r2SCAN meta-GGA gives a neutral Ni-on-Co antisite (next to 4 B, 3 Co, 5 Fe and 3 Ni) in Fe3Co4NiB4 [Cmm2] (36-atom cell) a mean outward shift of the defect site's first shell of neighbours of 0.003 Å and a largest shift of a host atom of 0.014 Å. r2SCAN meta-GGA gives a neutral P-on-B antisite defect in orthorhombic AsBInP [Pmm2] (32-atom cell) a density of states within about 0.4 eV of the Fermi level of 0.117 states/eV per atom. HSE06 hybrid DFT gives Sn substituting for In (site 2 of 3) in BiIn3Se6 [P21/m] (1 in 12) (remark: doubtful: it includes the strain energy of another functional's geometry) a substitution energy of 1.0 eV. HISS gives the (001) surface of Y3Cu4Si2 [C2/m] (23.0 Å film) (remark: doubtful: the cells may differ in a second way, such as a distortion that only some of them made, so their differences needn't come from the stated change) a work function of 3.0 eV. PET-MAD-S 1.6 (machine-learned potential) gives tetragonal Al2CuIrRu2(1 0 1) [P4/mmm] (8.4 Å film) a surface energy of 2.6 J/m2. DFT (PBEsol) predicts that Al incorporated on the Ni sublattice in tetragonal NbNi2Zn3 [P4/mmm] (1 in 8) has a substitution energy of 0.2 eV. r2SCAN meta-GGA predicts that triclinic CuO3Ti [P-1] has a calculated widest gap near the Fermi level of 1.264 eV and a calculated gap between filled and empty levels of 1.264 eV. HSE06 hybrid DFT gives neutral H at an interstitial site in trigonal Cl6CoLiRb2 [P-3m1] (30-atom cell) a net spin moment of the cell of 9 μB and a largest spin moment on one atom of 2.992 μB. r2SCAN meta-GGA predicts that monoclinic HfPtSe3Te [Cm] (remark: doubtful: it includes the strain energy of another functional's geometry) has a formation energy of -0.9 eV/atom. HSE06 hybrid DFT gives Sb incorporated on the vanadium sublattice in scheelite-type LuO4V (1 in 4) a calculated widest gap near the Fermi level of 4.499 eV and a calculated gap between filled and empty levels of 4.499 eV. When undoped LuO4V (I41/amd) is measured, the band gap is 3.87 eV (luminescence excitation spectra). HSE06 hybrid DFT gives tetragonal Fe4RuZr5(1 1 0) [P4/mmm] (6.7 Å film) (remark: doubtful: it includes the strain energy of another functional's geometry) a surface energy of 1.7 J/m2. r²SCAN+rVV10 gives Ti incorporated on the Ga sublattice (site 3 of 6) in monoclinic AlAs4Ga6P3 [Cm] (1 in 18) a net spin moment of the cell of 1 μB and a largest spin moment on one atom of 0.778 μB. HSE06 hybrid DFT gives the (10-10) surface of FrMnBr3 [P63/mmc] (19.8 Å film) (remark: not the ground state) a net magnetic moment of 1.0 μB/atom. HISS gives tetragonal BNb4Si [P4/mcc] a density of states within about 0.4 eV of the Fermi level of 0.333 states/eV per atom. r2SCAN meta-GGA gives the (101) surface of Ti3Ru2Pt [P4/mmm] (5.9 Å film) a mean distance to the nearest neighbour of 2.486 Å, a distance between the film's outermost nuclei of 4.489 Å and a shortest distance between two atoms of 2.420 Å. HSE06 hybrid DFT predicts that tetragonal AgMgZn2 [I-4m2] has a calculated band gap of 0.0 eV. DFT (PBEsol) gives hexagonal Ba2Li2PSb [P-6m2] (remark: doubtful) a mean electronic relative permittivity of 10.00 and a long-wavelength refractive index (mean over directions) of 3.163. DFT-LDA gives neutral H at an interstitial site in hexagonal Ga3PdSr2 [P-6m2] (24-atom cell) a density of states within about 0.4 eV of the Fermi level of 0.515 states/eV per atom. r2SCAN meta-GGA predicts that Ag4Sc4Cd3InAl4 [Immm] has a formation energy of -0.2 eV/atom. DFT (PBEsol) gives rhombohedral BeP2Rb4(11-20) [R-3m] (5.7 Å film) an ionization energy of 1.7 eV. HSE06 hybrid DFT gives the (010) surface of AgCd2GaSe4 [Cm] (4.2 Å film) a calculated band gap of 2.7 eV. In the lab, bulk AgCd2GaSe4 (phase not stated) shows a band gap of 1.7 eV (293 K, approximate value). HSEsol predicts that monoclinic Al2AsGaSb2(0 1 0) [Cm] (6.4 Å film) has a calculated smallest direct gap of 0.990 eV. HSE06 hybrid DFT gives trigonal Br6HgRbSc(11-20) [P312] (3.5 Å film) a mean distance to the nearest neighbour of 2.604 Å, a distance between the film's outermost nuclei of 3.584 Å and a shortest distance between two atoms of 2.455 Å. DFT (PBEsol) gives cubic In3S4 [Fd-3m] a Poisson's ratio (Hill average) of 0.429, a longitudinal speed of sound in a polycrystal of 3.961 km/s, a transverse speed of sound in a polycrystal of 1.398 km/s and an elastic Debye temperature of 164.7 K. HSE06 hybrid DFT predicts that a neutral Zr-on-Sn antisite defect in orthorhombic AuInSnZr [Pmmm] (32-atom cell, from the pure elements) (remark: doubtful: it includes the strain energy of another functional's geometry) has a formation energy of -0.3 eV. HSE06 hybrid DFT gives Bi incorporated on the Zr sublattice in trigonal Mo2S8WZr [P3m1] (1 in 4) a density of states within about 0.4 eV of the Fermi level of 0.101 states/eV per atom. HSE06 hybrid DFT predicts that Si incorporated on the As sublattice in tetragonal ordered InAs0.5Sb0.5 [P4/nmm] (1 in 8) has a density of states within about 0.4 eV of the Fermi level of 0.321 states/eV per atom. DFT (PBEsol) gives tetragonal Al3Fe2Pt [P4/mmm] a lattice constant a of 2.912 Å and a lattice constant c of 8.703 Å. DFT-LDA predicts that Ge incorporated on the P sublattice (site 3 of 3) in monoclinic Al2In3P3Sb2 [Cm] (1 in 9) (remark: doubtful: it includes the strain energy of another functional's geometry) has a substitution energy of 1.2 eV. HSE06 hybrid DFT gives Mn substituting for Sc in LaSc2In3 [P4/mmm] (1 in 8) a density of states within about 0.4 eV of the Fermi level of 0.487 states/eV per atom, a spin polarisation near the Fermi level of 7.14 %, a net spin moment of the cell of 5.447 μB and a largest spin moment on one atom of 4.524 μB. PET-OMat-S (machine-learned potential) gives orthorhombic Ag3Al8Ir2Ni2Pt [Amm2] a shear modulus (Hill average) of 44.80 GPa, a Young's modulus (Hill average) of 122.1 GPa, a highest zone-centre vibration of the computed cell of 354.3 cm⁻¹, an energy of mixing from IrPt2NiAl4 and IrAg2NiAl4 in the I4mm structure of -9.572 meV/atom, a Poisson's ratio (Hill average) of 0.363 and a longitudinal speed of sound in a polycrystal of 4.828 km/s. r2SCAN meta-GGA gives a neutral missing Pd atom (site 1 of 4) in tetragonal Pd9Ti2V [P4/mmm] (48-atom cell) a density of states within about 0.4 eV of the Fermi level of 0.438 states/eV per atom, a spin polarisation near the Fermi level of 43.60 %, a net spin moment of the cell of 7.094 μB and a largest spin moment on one atom of 1.972 μB.